compound	space group	case	method	remark	calculated E_g [eV]	measured
Ba2CdTeO6	Fm-3m, No. 225	-	r²SCAN0	-	4.10	Ba2CdTeO6 (I4/m): band gap = 3.3 eV (powder, diffuse reflectance)
Ca2PdSe	R-3m	-	mTASK	-	1.02	-
HfTiNi2W2	Imm2	-	DFT-HSE06	-	0.00	-
ScGa2AlN4	P-4m2, No. 115	-3% biaxial strain in the (110) plane, other dimensions held	WC	-	2.44	-
Na2AcLuS4	P2/m, No. 10	on the lattice of Na2AcLuSe4	DFT-r2SCAN	-	3.09	-
LuAuSTe	R-3m, No. 166	-	HSE06+D3(BJ)	-	0.64	-
MgZn4Se3Te2	R3m	-	HISS	-	1.96	-
Mo3Cu2Al3	P3m1, No. 156	on the lattice of Ta3Cu2Al3	DFT-HSE06	-	0.00	-
Ca2MgPAs	Cmc21, No. 36	+1.6% biaxial strain in the (010) plane	DD-PBE0	-	1.97	-
Ta2Ti3C2N3	P-6m2, No. 187	-	PBEsol+SOC	-	0.00	-
BaIrPdO6	P312, No. 149	-2.4% biaxial strain in the (0001) plane, other dimensions held	MS1	doubtful: the gap is so narrow that the bands may be crossed or inverted	0.14	-
Mn	R-3m	at 5 GPa	DFT-HSE06	-	0.00	Mn (P4132) at ambient pressure: band gap = 0 eV (a metal, no gap)
Si4GeC3	P-43m	+1.6% biaxial strain in the (001) plane, other dimensions held	rMS-RPBEl	-	0.00	-
Mg2Hg2Te3Se	Fmm2, No. 42	-	B3LYP+SOC	-	1.24	-
SnGe2S5Te	P1, No. 1	on the lattice of Hf2SnS5Te	DFT (LDA)	-	0.00	-
RbIn2TlSe4	P-6m2, No. 187	-	DFT-r2SCAN	-	1.09	-
B1 GaN	-	-	DSH	-	2.24	GaN (P63mc): band gap = 3.44 eV (direct)
In2GaP2As	I-4m2	-1.5% biaxial strain in the (001) plane	DFT-HSE06	-	1.27	-
Sr2SCl2	R-3m, No. 166	-	LMBJ	-	5.21	-
HfZrSn2S8	C2/m, No. 12	-	HSE06+D3(BJ)	-	0.64	-
CsAlTe2	C2/c, No. 15	-	LC-ωPBE	-	7.31	-
SrPtTeO6	P312, No. 149	-4.5% biaxial strain in the (0001) plane	r²SCAN+D3(BJ)	-	3.22	-
Fe6Co3SiGe2	C2/m	-	DFT-HSE06	-	0.00	-
HgN2	C2/m, No. 12	-	rev-vdW-DF2	-	1.18	-